DFT results

NiSrPN (space group P4/nmm) by DFT (r2SCAN) (remark: metallic, and in good metals electrons carry most of the heat) => bulk modulus divided by modulus of rigidity 1.78, P-wave velocity VP 6.23 km s⁻¹, transverse elastic wave velocity vt 3.54 km s⁻¹, average sound speed v_avg 3.93 km s⁻¹, Debye characteristic temperature 476 K, minimum lattice thermal conductivity κ_min 1.2 W/(m K)
Mg2MnTi2S6 (magnesium manganese titanium sulfide) (space group C2/m) by DFT (r2SCAN) (remark: metallic, and in good metals electrons carry most of the heat) => bulk modulus divided by modulus of rigidity 1.62, P-wave velocity VP 6.38 km s⁻¹, transverse elastic wave velocity vt 3.71 km s⁻¹, average sound speed v_avg 4.12 km s⁻¹, Debye characteristic temperature 467 K, minimum lattice thermal conductivity κ_min 1.1 W/(m K)
V3W2Mo3 (space group Immm) by DFT (r2SCAN) (remark: metallic, and in good metals electrons carry most of the heat) => bulk modulus divided by modulus of rigidity 2.66, P-wave velocity VP 5.82 km s⁻¹, transverse elastic wave velocity vt 2.92 km s⁻¹, average sound speed v_avg 3.27 km s⁻¹, Debye characteristic temperature 397 K, minimum lattice thermal conductivity κ_min 1.1 W/(m K)
Sc3Ni4As4 (scandium nickel arsenide) (space group Immm) by DFT (r2SCAN) (remark: metallic, and in good metals electrons carry most of the heat) => bulk modulus divided by modulus of rigidity 1.91, P-wave velocity VP 5.89 km s⁻¹, transverse elastic wave velocity vt 3.27 km s⁻¹, average sound speed v_avg 3.65 km s⁻¹, Debye characteristic temperature 442 K, minimum lattice thermal conductivity κ_min 1.1 W/(m K)
κ-AlF3 by DFT (r2SCAN) => bulk modulus divided by modulus of rigidity 1.57, P-wave velocity VP 8.68 km s⁻¹, transverse elastic wave velocity vt 5.10 km s⁻¹, average sound speed v_avg 5.65 km s⁻¹, Debye characteristic temperature 737 K, minimum lattice thermal conductivity κ_min 2.0 W/(m K)
V3C (vanadium carbide) (space group Pmmn) by DFT (r2SCAN) (remark: metallic, and in good metals electrons carry most of the heat) => bulk modulus divided by modulus of rigidity 2.00, P-wave velocity VP 7.85 km s⁻¹, transverse elastic wave velocity vt 4.30 km s⁻¹, average sound speed v_avg 4.79 km s⁻¹, Debye characteristic temperature 632 K, minimum lattice thermal conductivity κ_min 1.8 W/(m K)
SnNiZr half-Heusler by DFT (r2SCAN) => bulk modulus divided by modulus of rigidity 1.63, P-wave velocity VP 5.54 km s⁻¹, transverse elastic wave velocity vt 3.22 km s⁻¹, average sound speed v_avg 3.57 km s⁻¹, Debye characteristic temperature 398 K, minimum lattice thermal conductivity κ_min 0.93 W/(m K); vs lab value: Debye temperature 398 K (from elastic constants, speeds of sound)
Ba5InGe2 (barium indium germanide) (space group I4/mcm) by DFT (r2SCAN) (remark: metallic, and in good metals electrons carry most of the heat) => bulk modulus divided by modulus of rigidity 1.68, P-wave velocity VP 2.92 km s⁻¹, transverse elastic wave velocity vt 1.68 km s⁻¹, average sound speed v_avg 1.87 km s⁻¹, Debye characteristic temperature 161 K, minimum lattice thermal conductivity κ_min 0.29 W/(m K)
Ta-W-Mo compound Ta3W2Mo (space group Cmmm) by DFT (r2SCAN) (remark: metallic, and in good metals electrons carry most of the heat) => bulk modulus divided by modulus of rigidity 3.34, P-wave velocity VP 4.59 km s⁻¹, transverse elastic wave velocity vt 2.12 km s⁻¹, average sound speed v_avg 2.39 km s⁻¹, Debye characteristic temperature 278 K, minimum lattice thermal conductivity κ_min 0.75 W/(m K)
VFeAs2 (vanadium iron arsenide) (space group Pmn21) by DFT (r2SCAN) (remark: metallic, and in good metals electrons carry most of the heat) => bulk modulus divided by modulus of rigidity 1.48, P-wave velocity VP 5.75 km s⁻¹, transverse elastic wave velocity vt 3.43 km s⁻¹, average sound speed v_avg 3.79 km s⁻¹, Debye characteristic temperature 459 K, minimum lattice thermal conductivity κ_min 1.2 W/(m K)
sylvanite (AuAgTe4) by r2SCAN+rVV10 => bulk modulus divided by modulus of rigidity 1.73, P-wave velocity VP 2.84 km s⁻¹, transverse elastic wave velocity vt 1.62 km s⁻¹, average sound speed v_avg 1.80 km s⁻¹, Debye characteristic temperature 176 K, minimum lattice thermal conductivity κ_min 0.36 W/(m K)
Sc-Ir-Pt-In compound Sc2IrPtIn4 (space group Amm2) by DFT (r2SCAN) (remark: metallic, and in good metals electrons carry most of the heat) => bulk modulus divided by modulus of rigidity 2.80, P-wave velocity VP 3.94 km s⁻¹, transverse elastic wave velocity vt 1.94 km s⁻¹, average sound speed v_avg 2.18 km s⁻¹, Debye characteristic temperature 237 K, minimum lattice thermal conductivity κ_min 0.58 W/(m K)
VFe4AlSi2 (space group R-3m) by DFT (r2SCAN) => bulk modulus divided by modulus of rigidity 1.49, P-wave velocity VP 8.44 km s⁻¹, transverse elastic wave velocity vt 5.02 km s⁻¹, average sound speed v_avg 5.56 km s⁻¹, Debye characteristic temperature 752 K, minimum lattice thermal conductivity κ_min 2.1 W/(m K)
Rh-Ir-Al compound RhIr3Al4 (space group I4/mmm) by DFT (r2SCAN) (remark: metallic, and in good metals electrons carry most of the heat) => bulk modulus divided by modulus of rigidity 2.07, P-wave velocity VP 5.71 km s⁻¹, transverse elastic wave velocity vt 3.09 km s⁻¹, average sound speed v_avg 3.45 km s⁻¹, Debye characteristic temperature 433 K, minimum lattice thermal conductivity κ_min 1.2 W/(m K)
C14 Laves phase Fe2Nb by DFT (r2SCAN) (remark: metallic, and in good metals electrons carry most of the heat) => bulk modulus divided by modulus of rigidity 1.86, P-wave velocity VP 6.01 km s⁻¹, transverse elastic wave velocity vt 3.36 km s⁻¹, average sound speed v_avg 3.74 km s⁻¹, Debye characteristic temperature 465 K, minimum lattice thermal conductivity κ_min 1.2 W/(m K)
Y6CuS5 (yttrium copper sulfide) (space group C2/m) by DFT (r2SCAN) (remark: metallic, and in good metals electrons carry most of the heat) => bulk modulus divided by modulus of rigidity 1.63, P-wave velocity VP 5.67 km s⁻¹, transverse elastic wave velocity vt 3.29 km s⁻¹, average sound speed v_avg 3.65 km s⁻¹, Debye characteristic temperature 391 K, minimum lattice thermal conductivity κ_min 0.88 W/(m K)